DFT results

## Bi3SbTe6, neutral Te vacancy (site 5 of 6) in a sheet, 20-atom cell
rSCAN results
remark: doubtful
ionization potential (IP): 4.95 eV

## Sb2S3, nanosheet
SCAN results
ionization potential (IP): 5.66 eV

## (11-20)-oriented wurtzite InP surface, t_film = 6.3 Å
GGA-PBE results
ionization potential (IP): 5.49 eV
experimental value: InP (F-43m): ionisation energy 5.85 eV

## 1T-PtSe2, nanosheet, 1 ML
PBE+D3(BJ) results
ionization potential (IP): 5.64 eV

## rhombohedral Sb2Te3 [R-3m], sheet, 1 layer
r²SCAN+D3(BJ) results
ionization potential (IP): 5.08 eV

## ordered GeS0.5Se0.5 [Pmc21], nanosheet, 1 ML
DFT-LDA results
ionization potential (IP): 4.49 eV
experimental value: GeS0.5Se0.5 (alloy, Pnma): ionisation energy 5.6 eV (XPS)

## (11-20)-oriented GaAlNAs surface [P3m1], t_film = 5.4 Å
GGA-PBE results
ionization potential (IP): 5.11 eV

## GaTe [R3m], nanosheet, 2 layers thick
optB88-vdW results
ionization potential (IP): 5.11 eV
experimental value: GaTe (C2/m): ionisation energy 4.95 eV

## (11-20)-oriented CuPt-ordered In0.5Al0.5P surface [R3m], t_film = 4.0 Å
PBE+D3 results
ionization potential (IP): 5.66 eV

## GeTiO3 [R-3], sheet, 1 layer
rev-vdW-DF2 results
ionization potential (IP): 5.91 eV

## Bi2Sb2Se3Te3 [Cm], (010) surface, 6.3 Å film
GGA-PBE results
ionization potential (IP): 4.86 eV

## (0 1 0)-oriented Li2LuBiS4 surface [C2/m], t_film = 9.6 Å
GGA-PBEsol results
ionization potential (IP): 4.99 eV

## IrAgTe4 [P21/c], (010) surface, 6.6 Å film
DFT-LDA results
ionization potential (IP): 4.81 eV

## (0 1 0)-oriented CaTi2O5 surface [Pmmn], t_film = 17.6 Å
HSEsol results
ionization potential (IP): 7.84 eV

## InTe, Pb substituting for In in a sheet, 5.56% Pb
HSE results
ionization potential (IP): 4.68 eV

## (1 1 0)-oriented ordered Mg0.5Zn0.5O surface [P4/mmm], t_film = 6.4 Å
GGA-PBEsol results
ionization potential (IP): 4.53 eV

## (10-10)-oriented Pb3S2Se surface [P-3m1], t_film = 14.6 Å
GGA-PBE results
ionization potential (IP): 4.71 eV

## CdTe, (110) surface slab, ~14 Å thick, outermost Te replaced by S
GGA-PBEsol results
ionization potential (IP): 5.36 eV

## SrTe, (110) film, about 9 Å thick, with Zn for the outermost Sr
DFT-LDA results
ionization potential (IP): 5.82 eV

## SbAsO4, N substituting for O (site 3 of 3) in a sheet, 1 in 16
r²SCAN results
ionization potential (IP): 6.91 eV

## CaCl2, (001) surface slab, ~10 Å thick, outermost Ca replaced by Ba
DFT-LDA results
ionization potential (IP): 5.56 eV

## (11-20)-oriented ordered ZnSe0.5Te0.5 surface [R3m], t_film = 6.2 Å
GGA-PBEsol results
ionization potential (IP): 5.41 eV

## (0 1 0)-oriented ordered Sn0.5Ge0.5N surface [Ima2], t_film = 3.8 Å
HSE06+D3(BJ) results
ionization potential (IP): 5.43 eV

## (11-20)-oriented ordered Ga0.5Al0.5P surface [P3m1], t_film = 11.7 Å
r²SCAN+D4 results
ionization potential (IP): 5.80 eV